Calculated properties

orthorhombic TlInCl2 (space group Amm2, No. 38) | r²SCAN+rVV10 | volume per atom 28.9 Å³/atom
orthorhombic MoRu2B2 (space group Cmmm, No. 65) | r2SCAN | volume per atom 10.9 Å³/atom
HoAg2BiTe4 (space group Pm) | r2SCAN | volume per atom 32.2 Å³/atom
orthorhombic SrAu2 (space group Imma, No. 74) | r2SCAN | volume per atom 24.7 Å³/atom; vs experimental value: volume 24.15 Å³/atom (diffraction)
KGa2Al2 (space group I4/mmm) | r2SCAN | volume per atom 21.2 Å³/atom
tetragonal Li4UO5 (space group I4/m, No. 87) | r2SCAN | volume per atom 9.9 Å³/atom
CaCuBi (space group P63mc) | r2SCAN | volume per atom 24.8 Å³/atom
LuSb2O4Cl (space group R-3m) | r2SCAN | volume per atom 16.0 Å³/atom
BaCuAu (space group P63/mmc) | r2SCAN | volume per atom 26.5 Å³/atom
hexagonal NaCaBi (space group P6_3/mmc, No. 194) | PBE | volume per atom 30.5 Å³/atom
trigonal Ba6N3HI2 (space group P-3m1, No. 164) | r²SCAN+rVV10 | volume per atom 28.6 Å³/atom
As2P2S (space group Cmcm) | r2SCAN | volume per atom 26.4 Å³/atom
monoclinic arsenic sulfoiodide (space group P2_1/c, No. 14) | r²SCAN+D4 | volume per atom 29.9 Å³/atom
hexagonal LuPdAs (space group P-62m, No. 189) | r2SCAN | volume per atom 18.4 Å³/atom
tetragonal BaInTeF (space group P4/nmm, No. 129) | r²SCAN+rVV10 | volume per atom 28.9 Å³/atom
rhombohedral CaY2Co2 (space group R-3m, No. 166) | r2SCAN | volume per atom 26.9 Å³/atom
tetragonal hafnium germanate (space group I4_1/a, No. 88) | r2SCAN | volume per atom 10.3 Å³/atom; vs experimental value: volume 10.34 Å³/atom (diffraction)
IrGeAs3 (space group P21) | r2SCAN | volume per atom 19.0 Å³/atom
monoclinic antimony sulfoiodide (space group C2/m, No. 12) | r²SCAN+D4 | volume per atom 33.0 Å³/atom; vs experimental value: SbSI (Pnma): volume 29.49 Å³/atom (diffraction)
B1 indium antimonide | r²SCAN+rVV10 | volume per atom 27.7 Å³/atom; vs experimental value: InSb (F-43m): volume 33.98 Å³/atom (diffraction)
triclinic MgGa2Te2Se2 (space group P1, No. 1) | r²SCAN+rVV10 | volume per atom 28.5 Å³/atom
orthorhombic La2Ni2I (space group Ama2, No. 40) | PBEsol | volume per atom 25.0 Å³/atom
tetragonal KTl4Se2I (space group I4/mcm, No. 140) | r²SCAN+rVV10 | volume per atom 31.7 Å³/atom
triclinic NaAgAs2S4 (space group P1, No. 1) | r2SCAN | volume per atom 21.9 Å³/atom